Crystal; Space group; System; Functional; Remark; Result; expt.
Tl6SI4; P4/mnc, no. 128; -; r²SCAN; -; computed band-gap energy 1.99 eV; band gap 2.04 eV (direct)
Sr-åkermanite (distrontium magnesium disilicate); -; -; r²SCAN; -; c-axis lattice parameter 5.159 Å; a = 8.011, c = 5.164 Å (295 K, powder XRD)
vacancy-ordered double perovskite cesium hexabromostannate(IV); Fm-3m, no. 225; -; rVV10; -; formation energy from the elements -1.27 eV per atom; -
cubic perovskite barium iridium trioxide; -; -; vdW-DF3-opt2; -; μ_spin(Ir) 0.00 μB; -
Be3Mn4Si3O12S; P-43n, no. 218; -; SCAN; in its own antiferromagnetic order; magnetic moment 0.00 μB/atom; -
Magnéli phase tetratitanium heptaoxide; -; -; PBE; -; magnetic moment 0.08 μB/atom; -
famatinite-type Cu3SbSe4; -; -; revPBE+D3; -; "a 5.610 Å; c-axis lattice parameter 11.144 Å"; a = 5.65, c = 11.24 Å (polycrystal, 97.8% dense, powder XRD)
monoclinic thallium gallium selenide; -; using the r2SCAN-rVV10 relaxed structure; DD-r²SCANH with spin-orbit coupling; -; computed Eg (direct) 2.00 eV; -
BaHgSe2; Pmc21, no. 26; -; HSE06+D3; -; cell volume per atom 29.8 Å3/atom; volume 30.76 Å³/atom (153 K, diffraction)
cubanite (CuFe2S3); -; -; HSEsol; -; cell volume per atom 18.5 Å3/atom; volume 18.65 Å³/atom (diffraction)
CsCl-type caesium bromide; Pm-3m, no. 221; -; vdW-DF3-opt2; -; computed band-gap energy 4.44 eV; band gap 7.3 eV (CsCl type, mostly low-temperature values)
Ba2V4Te3O18; C2/c; -; r²SCAN+rVV10; -; crystal cohesive energy 5.37 eV per atom; -
LiF; Fm-3m; -; PBEsol; -; εs 9.4; static permittivity 9.27 (NaCl structure)
aluminium nitride; -; -; LDA; -; cell volume per atom 10.2 Å3/atom; volume 10.43 Å³/atom (diffraction)
Bi6Cu3S10I; Pnma, no. 62; -; revPBE+D3; -; cell volume per atom 22.7 Å3/atom; volume 23.98 Å³/atom (296 K, diffraction)
NaH3Se2O6; P21/c; -; r²SCAN+D3; -; computed Eg (direct) 4.90 eV; optical gap 4.9 eV (single crystal, 298 K, approximate value, optical absorption edge)
zirconium(III) iodide; Pmmn, no. 59; -; revPBE+D3; -; formation energy from the elements -0.93 eV per atom; ZrI3 (phase not stated): formation enthalpy -397.48 kJ/mol, or -1.0299 eV/atom (298 K)
NdPt2; Fd-3m, no. 227; -; r²SCAN0; -; cell volume per atom 19.1 Å3/atom; volume 18.98 Å³/atom (diffraction)
chalcopyrite copper aluminium disulphide; I-42d, no. 122; -; PBE; -; "a 5.333 Å; c-axis lattice parameter 10.559 Å"; a = 5.323, c = 10.44 Å (chalcopyrite, 298 K)
rock-salt strontium monoxide; Fm-3m, no. 225; -; revPBE+D3; -; clamped-ion dielectric permittivity ε(∞) 3.76; electronic permittivity 3.31 (square of refractive index, labelled sodium D line)
Li2PbGeS4; I-42m, no. 121; geometry optimized with r2SCAN; G₀W₀@PBE; -; computed band-gap energy 3.29 eV; band gap 2.41 eV
Ca2ZnSi2O7; P-421m, no. 113; -; revPBE+D3; -; formation energy from the elements -2.73 eV per atom; -
HoRh; Pm-3m, no. 221; -; vdW-DF-cx; -; formation energy from the elements -0.90 eV per atom; formation enthalpy -174 kJ/mol (298 K, high temperature calorimetry)
SmBiW2O9; Pnma, no. 62; -; HSEsol; 4f levels left out; computed band-gap energy 4.24 eV; -